Calculated properties

In experiments on AsB (F-43m), the Poisson's ratio is 0.22 (cubic) and the Debye temperature is 800 K (zincblende). PET-OMAD-S (machine-learned potential) gives cubic AsB a Poisson's ratio (Hill average) of 0.182, a longitudinal speed of sound in a polycrystal of 7.289 km/s, a transverse speed of sound in a polycrystal of 4.543 km/s and an elastic Debye temperature of 623.8 K.
DFT-PBE predicts that BeMgSe2 in P3m1, no. 156 has a hole mass (harmonic mean over directions) of 0.505 m_e.
Experimentally, BrRb (Fm-3m) has a Poisson's ratio of 0.29 (polycrystal, 298 K), a longitudinal speed of sound of 2.585 km/s (rock salt, single crystal, 295 K, Hill average of single-crystal constants, ultrasonic pulse), a transverse speed of sound of 1.37 km/s (B1, polycrystal) and a Debye temperature of 131 K (calorimetric, low-temperature limit). DFT-PBE predicts that B1 BrRb has a Poisson's ratio (Hill average) of 0.274, a longitudinal speed of sound in a polycrystal of 2.531 km/s, a transverse speed of sound in a polycrystal of 1.413 km/s and an elastic Debye temperature of 133.4 K.
DFT-PBEsol predicts that Ru3Rh in P-6m2 has a density of states within about 0.2 eV of the Fermi level of 0.834 states/eV per atom and a mean Fermi velocity of 5.437 10⁵ m/s.
When unstrained ZnO (zinc blende, F-43m) is measured, the band gap is 3.27 eV. PBE+D3(BJ) gives ZnO in F-43m (-1% uniaxial strain along [001]) a calculated smallest direct gap of 0.865 eV.
When LiPS4Zn (I-4) is measured, the volume is 20.96 Å³/atom (diffraction). DFT-PBEsol predicts that LiPS4Zn in I-4, no. 82 has a volume of 20.8 Å³/atom.
DFT-PBEsol predicts that CdGeN2 in R-3m, no. 166 (at the lattice parameters of ZnGeN2) has a calculated smallest direct gap of 1.694 eV.
In the lab, unstrained GaAs (F-43m) shows a thermal conductivity of 0.46 W/(cm K) (high resistivity). DFT-PBEsol predicts that zinc-blende GaAs in F-43m (-1.2% uniaxial strain along [110]) has a lowest optical phonon at the zone centre (negative if imaginary) of 268.0 cm⁻¹, a mean lattice thermal conductivity at 300 K of 36.68 W/(m K) and a mean lattice thermal conductivity at 300 K with a single isotope of each element of 37.46 W/(m K).
DFT-r2SCAN predicts that CuRu3 in P-6m2, no. 187 has a phonon-limited resistivity at 300 K of 10.3 μΩ cm.
DFT-r2SCAN gives CHfMoO in P3m1, no. 156 (at the lattice parameters of HfMoCN) a phonon-limited resistivity at 300 K of 82.6 μΩ cm.
PBE+D3(BJ) gives cubic Rb2Te a volume of 50.2 Å³/atom.
DFT-PBE gives cubic AlP ((001)-plane biaxial strain: -1.5%) a hole mass (harmonic mean over directions) of 0.350 m_e, an energy relative to the unstrained cell of 3.850 meV/atom and a mean in-plane stress, positive in tension of -1.991 GPa.
Experimentally, unstrained Al3Ni (Pnma) has a band gap of 0 eV (metallic, no gap). DFT-r2SCAN predicts that Al3Ni in P-6m2, no. 187 (at the lattice parameters of AgAl3) has a calculated band gap of 0.00 eV.
In the lab, unstrained Ag (Fm-3m) shows an electron–phonon coupling constant of 0.1 (point-contact (transport-like) lambda, free-electron model, point-contact spectroscopy). DFT-r2SCAN predicts that Ag (shear strain of +4.5% between the [001] and [110] directions) has an electron-phonon coupling constant λ of 0.142 and an electrons' mean free path at 300 K of 49.03 nm.
PET-OMat-S+D3(BJ) (machine-learned potential) gives ceria (CeO2) ((001)-plane biaxial strain: +1.5%) an energy relative to the unstrained cell of 6.988 meV/atom and a mean in-plane stress, positive in tension of 5.515 GPa.
PET-OMat-S (machine-learned potential) gives C3Si2Ti in I-4m2, no. 119 an energy of formation of -0.12 eV/atom.
PET-MAD-S 1.6 (machine-learned potential) gives ordered Ta0.5Nb0.5Si in P-6m2, no. 187 (remark: without LO-TO splitting) a top optical phonon of 464 cm-1.
DFT-HSE06 gives half-Heusler BiNiSc a calculated band gap of 0.29 eV.
LDA (VWN) gives hexagonal B2Nb a density of states within about 0.4 eV of the Fermi level of 0.331 states/eV per atom.
Experimentally, Tc (hcp, P63/mmc) has a Poisson's ratio of 0.31, a longitudinal speed of sound of 6220 m/s (polycrystal, 298 K) and a transverse speed of sound of 3270 m/s, or 3.27 km/s (polycrystal, 298 K). DFT-PBE predicts that Tc in Fm-3m, no. 225 has an elastic constant C44 of 167.4 GPa, a Drude plasma energy (mean over directions) of 10.41 eV, a resistivity times mean free path, ρλ (mean over directions) of 3.487 10⁻¹⁶ Ω m², a Poisson's ratio (Hill average) of 0.305, a longitudinal speed of sound in a polycrystal of 6.536 km/s and a transverse speed of sound in a polycrystal of 3.460 km/s.
PBE+D3(BJ) predicts that ordered AlP0.5Sb0.5 in P3m1, no. 156 ((0001)-plane biaxial strain: -4.5%) has a volume of 22.7 Å³/atom.
LDA (VWN) predicts that MgPd3 in I4/mmm, no. 139 has a density of states within about 0.2 eV of the Fermi level of 0.687 states/eV per atom and a mean Fermi velocity of 2.806 10⁵ m/s.
DFT-PBEsol predicts that Al3Rh in P-6m2, no. 187 (remark: doubtful) has a mean Fermi velocity of 5.534 10⁵ m/s.
WC predicts that ordered Cd0.5Zn0.5S in P-4m2, no. 115 has a calculated band gap of 1.33 eV.